Simulation summary

Calculations on AuAgCd6 [R-3m] with DFT (PBE) yield an atomic volume of 20.7 A^3/atom.

Calculations on Al3AsSb2 [P3m1] with PET-OMat-S (machine-learned potential) yield a C44 of 27.16 GPa, a ν (Hill average) of 0.258, an empirically estimated Vickers hardness of 4.593 GPa, a longitudinal acoustic velocity (polycrystalline average) of 4.858 km s⁻¹, a shear sound speed (polycrystalline) of 2.773 km s⁻¹ and a θ_D^el of 302.4 K.

Calculations on the hafnium vanadium oxide Hf3VO8 [Amm2] with DFT (PBE) yield a calculated band gap of 0.00 eV.

With MACE-MPA-0 (machine-learned potential), we obtain for the hafnium tungsten nitride Hf3W2N5 [R-3m] a lowest zone-centre optic mode frequency (negative when imaginary) of 47.77 1/cm.

With DFT (PBE), we obtain for the cesium barium antimonide CsBaSb4 [Pm] (-0.5% equibiaxial strain in (100)) a D(E) averaged from about 0.2 eV below to about 0.2 eV above E_F of 0.293 states/eV per atom, a strain energy per atom of 0.200 meV/atom and an average in-plane stress (σ_xx + σ_yy)/2 (tensile > 0) of -0.165 GPa.

Calculations on CdPbSSe [P-6m2] (at 3 gigapascals) with HSE06 hybrid DFT (remark: doubtful: the step to a band edge, which was taken from another method's bands, may not hold here) yield a calculated band gap of 0.00 eV.

With DFT (PBEsol), we obtain for the calcium titanium oxide CaTiO3 [R3m] a CBM effective mass of 0.88 m₀.

Calculations on RbAgI2 [P-3m1] with PBE+D3(BJ) yield a directional harmonic mean hole mass ⟨1/m_h*⟩⁻¹ of 0.838 m₀.

Calculations on the Lu-Re-Sn compound LuRe6Sn6 [P6/mmm] (-2.4% equibiaxial strain in (0001)) with PET-OMAD-S (machine-learned potential) yield a strain energy per atom of 27.61 meV/atom and an average in-plane stress (σ_xx + σ_yy)/2 (tensile > 0) of -10.41 GPa.

Calculations on ordered Hf0.25Zr0.25Ti0.5Si [Pmmm] with r2SCAN meta-GGA yield an atomic volume of 16.1 A^3/atom.

Measurements on Cu2O (Pn-3m) find a Poisson's ratio of 0.454 (single crystal, ultrasonic), a longitudinal speed of sound of 4.5 km/s (single crystal) and a Debye temperature of 187.8 K (cubic, single crystal, 293 K, from elastic constants, from Hill average of single-crystal elastic constants, ultrasonic pulse). Calculations on cuprite Cu2O with r2SCAN meta-GGA yield a ν (Hill average) of 0.472, a longitudinal acoustic velocity (polycrystalline average) of 4.698 km s⁻¹, a shear sound speed (polycrystalline) of 1.087 km s⁻¹ and a θ_D^el of 158.3 K.

Calculations on WMo2ReS8 [Pmm2] (+2.4% uniaxial strain along [010], other dimensions held) with rev-vdW-DF2 yield a mean NN distance of 2.405 angstrom, a minimum distance from W to its nearest neighbors of 2.411 angstrom and a d_max from W to its first coordination shell of 2.414 angstrom.

With AM05, we obtain for ordered PbZr0.5Ti0.5O3 [P4mm] a total energy with respect to the I4mm structure of -9.36 meV/atom.

Calculations on the Co-Pt-Ni compound Co6PtNi [P4/mmm] with EAM (force field) yield a lowest zone-centre optic mode frequency (negative when imaginary) of 110.3 1/cm.

Calculations on a sheet of TiGePTe2 (-1% biaxial strain in its plane) with PBEsol+SOC (remark: doubtful) yield a vacuum work function of 4.86 eV.

With DFT (PBEsol), we obtain for the vanadium molybdenum nitride VMoN2 [P-6m2] a D(E) averaged from about 0.2 eV below to about 0.2 eV above E_F of 0.473 states/eV per atom and a mean Fermi speed of 4.256 10⁵ m/s.